SevenNet-l3i5 (machine-learned potential) gives Cs2SnTeO6 (space group R3) an average volume per atom of 20.3 Å3/atom.
HSE06 gives AgNb₂Ta₃ (space group P4/mmm) a ΔE_f of 0.15 eV per atom.
LDA gives RbNaO (space group F-43m) an electron effective mass m* of 0.33 m_0.
PBEsol predicts that Ag2AlInO4 (space group C2/m) (remark: doubtful: it relaxed to a cell whose proportions differ from the given one's by over 8%) has a static dielectric constant of 10.0.
r2SCAN-L gives LiSiSr (space group P6₃/mmc) a ΔE_f of -0.26 eV per atom.
PBEsol gives Al₂Cr₇ (space group P3̄m1) a ΔE_f of -0.02 eV per atom.
r²SCAN gives scheelite-type GeHfO₄ (under uniaxial strain of -1.2% in the [100] direction) a theoretical lowest direct band-gap energy E_dir of 5.205 eV.
MACE-MPA-0 (machine-learned potential) gives C54-Si₂Ti ((010) plane strained biaxially by +2%) an average volume per atom of 14.5 Å3/atom. In the lab, unstrained Si2Ti (Fddd) shows a volume of 14.14 Å³/atom (diffraction).